{"compound": "TiV3O8", "space_group": "Immm, orthorhombic", "system": "(001) surface, 9.8 Å film", "method": "hybrid DFT (HSE06)", "largest on-site spin moment [μ_B]": 1.155}
{"compound": "antifluorite K2O", "system": "(110) surface, 6.7 Å film", "method": "PBE+D3(BJ)", "remark": "doubtful: it includes the strain energy of another functional's geometry", "surface formation energy [J m⁻²]": 0.54}
{"compound": "RhCuAl4", "space_group": "I422", "method": "PET-OMAD-S (machine-learned potential)", "GH [GPa]": 17.29, "polycrystalline Young's modulus (Hill) [GPa]": 49.37, "elastic constant C11 [GPa]": 136.8, "elastic constant C12 [GPa]": 134.0, "elastic constant C13 [GPa]": 77.77, "elastic constant C33 [GPa]": 179.0}
{"compound": "GaB2N3", "space_group": "Imm2, orthorhombic", "system": "(100) surface, 6.8 Å film", "method": "rSCAN", "calculated Eg (direct) [eV]": 2.615}
{"compound": "ordered W0.5Mo0.5GeSi", "space_group": "C2/m, monoclinic", "system": "(110) surface, 6.0 Å film", "method": "DFT (PBEsol)", "DOS near EF (about ±0.2 eV) [states/eV per atom]": 0.649}
{"compound": "YLuCl6", "space_group": "C2, monoclinic", "method": "vdW-DF-cx", "calculated Eg (direct) [eV]": 4.559}
{"compound": "AuAg", "system": "(11-20) surface slab, about 7 Å thick, with Pt for the outermost Ag", "method": "DFT (PBE)", "remark": "doubtful", "electron work function [eV]": 5.15}
{"compound": "Ba3CdF8", "space_group": "Pm, monoclinic", "system": "substitutional La on the Ba site (site 1 of 3), 1 in 6", "method": "DFT (PBEsol)", "remark": "doubtful", "cell spin magnetic moment [μ_B]": 0.259, "largest on-site spin moment [μ_B]": 0.034}
{"compound": "rutile SnO2", "space_group": "P42/mnm, tetragonal", "method": "PBE+D3(BJ)", "volume [A^3/atom]": 12.6, "experimental value": "volume = 11.92 Å³/atom (diffraction)"}
{"compound": "SnSi4C3Ge2", "space_group": "Cm, monoclinic", "system": "neutral Si vacancy (site 2 of 4), 30-atom cell, from the pure elements", "method": "AM05", "remark": "doubtful: it includes the strain energy of another functional's geometry", "defect formation energy [eV]": 0.06}
{"compound": "MgAl2O4", "space_group": "I41/amd, tetragonal", "system": "substitutional Sb on the Mg site, 1 in 4", "method": "PET-OMat-S (machine-learned potential)", "ΔE_sub [eV]": 7.47}
{"compound": "Co", "space_group": "Fm-3m, cubic", "system": "(110) surface, 7.3 Å film", "method": "SevenNet-0 (machine-learned potential)", "surface formation energy [J m⁻²]": 2.33, "experimental value": "Co (Fm-3m): mean surface energy = 1.95 J/m² (solid at melting point)"}